Calculated properties

Within r2SCAN, Zn3Ga2Se6 [R3] (-2% biaxial strain in the (10-10) plane) is found to have an electron effective mass of 0.19 m_e. Within PBEsol, BaYLiTe3 [P21/m] is found to have a V/N of 32 Å³ per atom. Within LDA, cubic TlRhTaLi [F4̄3m, #216] is found to have a calculated E_g^dir of 1.233 eV. Within PET-OMat-S (machine-learned potential), monoclinic SnY₂Te₄ [Cm, #8] is found to have a frequency of the lowest Γ-point optical mode (negative values denote imaginary frequencies) of 43.58 cm⁻¹. rhombohedral SnMn₂MgO₆ [R3, #146] was studied in HSE06, where its net magnetization equals 0.8 μB per atom. Within r2SCAN, trigonal Pb₃Cu₃Se₅Te [P3m1, #156] is found to have a V/N of 23 Å³ per atom. orthorhombic Co₂Cr₂VNb₃ [Cmcm, #63] was studied in PET-OMat-S (machine-learned potential), where its bulk modulus equals 186 GPa. tetragonal Ni₅MoSi₆ [P4mm, #99] was studied in HSE06, where its DOS near E_F (about ±0.4 eV) equals 0.251 states/eV per atom. In the lab, VS (Pnma) shows a = 5.854, b = 3.31, c = 5.825 Å (diffraction, on the paper's own axes). In the lab, VS (hexagonal, P63/mmc) shows a density of 4.89 g/cm³ (theoretical density). Within r2SCAN, MnP-type VS is found to have a lattice parameter a of 5.846 Å, a unit-cell edge length b of 3.209 Å, a length of lattice vector c of 5.764 Å, a ρ of 5.099 g cm⁻³, an average nearest-neighbor distance of 2.323 Å and a shortest center-to-vertex distance in the S coordination polyhedron of 2.323 Å. Within HLE16, trigonal ordered Mg₀.₂₅Zn₀.₇₅Se₀.₇₅Te₀.₂₅ [P3m1, #156] is found to have a calculated E_g of 1.8 eV. In the lab, Kr (Fm-3m) shows a band gap of 11.6 eV (exciton series limit in absorption and reflection). Kr [P63/mmc] was studied in MS0, where its calculated E_g^dir equals 8.079 eV. Ba2AgIn4Al3 [P-4m2] was studied in HSE06 (remark: doubtful), where its DOS near E_F (about ±0.2 eV) equals 0.280 states/eV per atom. In3PAsSb [Pm] (-3.6% uniaxial strain along [100]) was studied in r2SCAN, where its V/N equals 29 Å³ per atom. Within PBEsol+D3, monoclinic C₂₂H₁₄N₂ [P2₁/c, #14] (at 2 GPa) is found to have a calculated E_g^dir of 1.767 eV. Os4IrCoSi2 [P-4m2] was studied in PBEsol, where its DOS near E_F (about ±0.2 eV) equals 0.638 states/eV per atom, its arithmetic mean of the Voigt and Reuss shear moduli equals 115.6 GPa, its Hill-averaged Young's modulus equals 311.6 GPa, its elastic modulus C11 equals 431.9 GPa, its elastic modulus C12 equals 321.4 GPa and its elastic modulus C13 equals 270.0 GPa. Within rVV10, triclinic C₄₈H₂₀I₄ [P1̄, #2] (remark: doubtful) is found to have an electron effective mass of 2.93 m_e. Experimentally, Ni2Al3 (P-3m1) has a = 4.04, c = 4.9 Å (D5_13 type) and a density of 4.76 g/cm³ (hexagonal). δ-Ni₂Al₃ was studied in r2SCAN, where its lattice parameter a equals 4.003 Å, its length of lattice vector c equals 4.861 Å, its ρ equals 4.883 g cm⁻³, its average nearest-neighbor distance equals 2.419 Å, its shortest center-to-vertex distance in the Ni coordination polyhedron equals 2.418 Å and its longest Ni–neighbour distance in the first coordination sphere equals 2.714 Å. tetragonal AgLi₃Sr₄Te₄F₄ [I4̄2m, #121] (-1% [110] uniaxial strain) was studied in r2SCAN, where its V/N equals 22 Å³ per atom. Within r2SCAN, Sc4IrCoNi2 [R-3m] (remark: doubtful: it includes the strain energy of another functional's geometry) is found to have a formation energy per atom of -0.6 eV atom⁻¹. trigonal ordered ZnSn₀.₅Ge₀.₅WO₆ [P3̄, #147] was studied in PBEsol, where its V/N equals 11 Å³ per atom. Within LDA+SOC, trigonal MoCs₂I₃Br₃ [P3̄m1, #164] is found to have a net magnetization of 0.2 μB per atom. Cs2AlH4F [P4/mmm] was studied in r2SCAN+D3(BJ), where its calculated E_g equals 2.3 eV. When AlKSiO4 (kalsilite, hexagonal, P63) is measured, the density is 2.59 g/cm³ (293 K). tetragonal AlKSiO₄ [I4̄, #82] was studied in HSE06, where its lattice parameter a equals 5.338 Å, its length of lattice vector c equals 7.619 Å, its ρ equals 2.419 g cm⁻³, its average nearest-neighbor distance equals 1.806 Å, its shortest center-to-vertex distance in the K coordination polyhedron equals 2.813 Å and its longest K–neighbour distance in the first coordination sphere equals 2.813 Å. tetragonal CoLaGe [P4/nmm, #129] (AFM, alternating (001) planes) was studied in r2SCAN (remark: doubtful: it relaxed to a cell whose proportions differ from the given one's by over 8%), where its DOS near E_F (about ±0.4 eV) equals 0.647 states/eV per atom, its largest atomic spin magnetic moment equals 1.469 μ_B and its relative energy (reference: run with ferromagnetic initial moments) equals 5.94 meV per Co atom. W3Pd2 [I4/mmm] (+2% biaxial strain in the (110) plane) was studied in PBEsol, where its DOS near E_F (about ±0.2 eV) equals 0.771 states/eV per atom and its mean in-plane stress σ_∥ (positive = tensile) equals 2.326 GPa. monoclinic BiSe₂ [C2/m, #12] (-3.6% [010] uniaxial strain) was studied in HSE06+D3, where its calculated E_g equals 1.2 eV. InTi₂N MAX phase (+3% isotropic strain within the (0001) plane) was studied in PET-OMAD-S (machine-learned potential), where its V/N equals 15 Å³ per atom. Within r2SCAN, NiCr2SnO6 [R3] (-0.75% biaxial strain in the (11-20) plane) is found to have a lattice parameter a of 5.093 Å, a length of lattice vector c of 13.65 Å, a ρ of 6.088 g cm⁻³, an average nearest-neighbor distance of 1.980 Å, a shortest center-to-vertex distance in the Sn coordination polyhedron of 2.020 Å and a longest Sn–neighbour distance in the first coordination sphere of 2.138 Å. In experiments on unstrained BP (zincblende, F-43m), the electron mass is 0.67 m_e (300 K). Within HLE17, hexagonal BP [P6₃/mmc, #194] (-1.5% isotropic strain within the (0001) plane) (remark: doubtful) is found to have an electron effective mass of 0.31 m_e. orthorhombic Cr₂MoC [Cmcm, #63] (under uniaxial strain of +1.5% in the [100] direction, other dimensions fixed) was studied in PET-OMat-S (machine-learned potential), where its energy relative to the unstrained structure equals 3.348 meV atom⁻¹ and its uniaxial stress (+ tensile, − compressive) equals 6.657 GPa. Within HSE06, rhombohedral MoLu₆O₁₂ (-3% [0001] uniaxial strain) is found to have a calculated E_g^dir of 3.432 eV. monoclinic CuOF [C2/m, #12] was studied in LDA (remark: doubtful: it includes the strain energy of another functional's geometry), where its formation energy per atom equals -0.9 eV atom⁻¹.